Simulation summary

Calculations on Zr2Sn (I4/mcm) with MACE-MPA-0 (machine-learned potential) yield a lowest optical-branch frequency at the BZ center (negative for an imaginary mode) of 37.24 cm⁻¹. With DFT-r2SCAN, we obtain for Nb$_{3}$TiRh$_{2}$ (P4mm) (lattice fixed to that of Hf$_{3}$TiRh$_{2}$) a mean distance to the closest neighbouring atom of 2.786 Å and an avg. 1NN shell distance (Nb site) of 3.027 Å. Calculations on BiAlO$_{3}$ (R-3) with B1WC yield a calculated VBM–CBM gap of 4.16 eV. With SCAN, we obtain for AlB2-type TaB2 (P6/mmm) (+2.4% biaxial strain in the (10-10) plane) a volume per atom of 9.4 Å3/atom. When unstrained TaB2 (P6/mmm) is measured, the volume is 8.90 Å³/atom (diffraction). With r2SCAN+rVV10, we obtain for YCo$_{2}$SiAs (I4mm) an average DOS within approximately ±0.2 eV of the Fermi level of 0.433 states/eV per atom, a DOS spin polarization near E$_{F}$ of 9.27 % and a highest spin magnetic moment among all atomic sites of 0.790 μ_B. With PET-OMAD-S (machine-learned potential), we obtain for Ir$_{2}$Hg$_{5}$ (C2/m) (remark: without LO-TO splitting) a maximum zone-center phonon frequency (no LO-TO splitting) of 178 cm⁻¹. With DFT-PBEsol, we obtain for CdSiGeO5 (C2/c) an electron effective mass of 0.29 m_e. Calculations on kesterite Li$_{2}$CuPS$_{4}$ with SCAN+rVV10 yield a formation energy per atom of -0.91 eV/atom. With MACE-MPA-0 (machine-learned potential), we obtain for Al$_{2}$B$_{2}$SbAs$_{3}$ (Cm) a volume per atom of 19.7 Å3/atom. With SG4, we obtain for As2S2Se (R-3m) a hole conductivity effective mass (directional harmonic mean) of 0.566 m_e. Calculations on InAu2AsS4 (P1) (on the lattice of InAu2AsSe4) with sX-LDA yield a calculated minimum direct band gap of 1.983 eV. With GFN1-xTB (tight binding), we obtain for ordered Ge$_{0.125}$Si$_{0.875}$ (P-43m) (uniaxial [111] strain of +2.4%) an E$_{strained}$ − E$_{unstrained}$ of 5.270 meV/atom and a uniaxial stress (+ tensile, − compressive) of 3.140 GPa. Calculations on Sr2As2O2Te3 (C2/m) with DFT-r2SCAN yield an avg. 1NN shell distance (As site) of 1.777 Å. With DFT-r2SCAN, we obtain for CuInW$_{2}$O$_{8}$ (C2/c) a volume per atom of 11.6 Å3/atom. As measured, it has a volume of 11.68 Å³/atom (diffraction). With PET-MAD-S 1.6 (machine-learned potential), we obtain for LaYPtRh (Amm2) a lowest optical-branch frequency at the BZ center (negative for an imaginary mode) of 66.19 cm⁻¹. Calculations on CaMgS2 (P4/mmm) with DFT-HSE06 yield a calculated minimum direct band gap of 3.258 eV. Calculations on W$_{3}$Mn (Cmmm) with r2SCAN+rVV10 yield a volume per atom of 15.0 Å3/atom. With DFT-r2SCAN, we obtain for Au$_{6}$AgPd (Cmmm) (remark: without LO-TO splitting) a maximum zone-center phonon frequency (no LO-TO splitting) of 160 cm⁻¹. Calculations on Sn2GaO (R3m) with HISS yield a volume per atom of 21.4 Å3/atom. Calculations on BaMgSi$_{3}$ (I-4m2) with HISS yield a bulk modulus of 53 GPa. Calculations on tetragonal zircon BiVO$_{4}$ with DFT-HSE06 yield a calculated VBM–CBM gap of 3.73 eV. Calculations on SrCaNBr (R-3m) with DFT (LDA) yield a lowest optical-branch frequency at the BZ center (negative for an imaginary mode) of 55.95 cm⁻¹. Calculations on PtNiGeSi (Pmm2) (P = 2.5 GPa) with SevenNet-0 (machine-learned potential) (remark: without LO-TO splitting) yield a maximum zone-center phonon frequency (no LO-TO splitting) of 409 cm⁻¹. Calculations on ZrS2 (P21/c) with B3PW91 yield a calculated VBM–CBM gap of 1.90 eV. In the lab, ZrS2 (phase not stated) shows a band gap of 1.68 eV (indirect).